formula  space group  functional  volume [Å³/atom]  expt.
Ta5Zr  Cmmm  PET-OMat-S (machine-learned potential)  19.0  -
B19 PtV  -  MEAM (force field)  14.0  PtV (P4/mmm): volume = 14.08 Å³/atom (diffraction)
ordered Cd<sub>0.5</sub>Zn<sub>0.5</sub>Te  Pmm2  DFT (PBEsol)  30.9  -
alpha-quartz SiO<sub>2</sub>  P3<sub>2</sub>21  PET-OMat-S (machine-learned potential)  13.3  volume = 12.55 Å³/atom (diffraction)